Simulation summary

1. Ba2CaMoO6 in C2/m, monoclinic: DFT-PBEsol cell volume per atom 14.5 Å³ per atom [lab value: Ba2CaMoO6 (Fm-3m): volume 14.71 Å³/atom (diffraction)]
2. CaMgAu2Sn in I-4m2, tetragonal: OFR2 cell volume per atom 22.4 Å³ per atom
3. Lu3H3I2ClBr3 in Cm, monoclinic: r²SCAN+D3(BJ) cell volume per atom 22.4 Å³ per atom
4. Na2HPS4 in P1, triclinic: DFT-r2SCAN cell volume per atom 22.8 Å³ per atom
5. HfCuSn in P63mc, hexagonal, -1% uniaxial strain along [1-100]: DFT-PBEsol cell volume per atom 17.9 Å³ per atom
6. ScFePt2 in C2/m: HISS cell volume per atom 15.6 Å³ per atom
7. Sr3Ca3SiS8 in R-3m, rhombohedral: r²SCAN+rVV10 cell volume per atom 25.3 Å³ per atom
8. LuRhF6 in R-3, rhombohedral: WC cell volume per atom 14.9 Å³ per atom
9. AgScO2 in R-3m, rhombohedral: DFT-PBEsol cell volume per atom 15.8 Å³ per atom
10. Sn3HfO8 in P-4m2, tetragonal, at 2.5 GPa: DFT-PBEsol cell volume per atom 13.6 Å³ per atom
11. Mo3S3Se2Te in Cm, monoclinic, -0.75% biaxial strain in the (001) plane: r²SCAN+D3(BJ) cell volume per atom 19.9 Å³ per atom
12. full-Heusler MnCo2Si, +3% biaxial strain in the (110) plane: DFT-r2SCAN cell volume per atom 11.3 Å³ per atom [lab value: unstrained MnCo2Si (Fm-3m): volume 11.09 Å³/atom (diffraction)]
13. Sc2InAl2N5 in C2/m: DFT-PBEsol cell volume per atom 10.4 Å³ per atom
14. ZnSiAs2 in Pna21, orthorhombic: DFT-PBEsol cell volume per atom 21.3 Å³ per atom
15. GeSi3O8 in Pmmm, orthorhombic: DFT-PBEsol cell volume per atom 8.3 Å³ per atom
16. WAl in P4/nmm, tetragonal: TPSS cell volume per atom 15.3 Å³ per atom
17. PbRuTeO6 in P312, +1% biaxial strain in the (0001) plane: DFT-PBEsol cell volume per atom 14.3 Å³ per atom
18. Ag3ScIn2Te6 in C2, monoclinic: DFT-HSE06 cell volume per atom 34.2 Å³ per atom
19. ZrTiPd in P4/nmm, tetragonal, +1.6% biaxial strain in the (001) plane: DFT-r2SCAN cell volume per atom 18.1 Å³ per atom
20. In5NP2As2 in R3m, rhombohedral: AM05 cell volume per atom 25.0 Å³ per atom
21. Ga4NAs2Sb in I-4, tetragonal: SevenNet-l3i5+D3(BJ) (machine-learned potential) cell volume per atom 20.3 Å³ per atom
22. Mg2ZnS2Se in Cmc21, orthorhombic: MS-B86bl (remark: doubtful: the cell isn't fully relaxed) cell volume per atom 23.4 Å³ per atom
23. LaYCo in Immm, orthorhombic: PET-OMat-S (machine-learned potential) cell volume per atom 26.2 Å³ per atom
24. Sn4AsI5 in C2/m, monoclinic: PET-OMat-S (machine-learned potential) cell volume per atom 39.3 Å³ per atom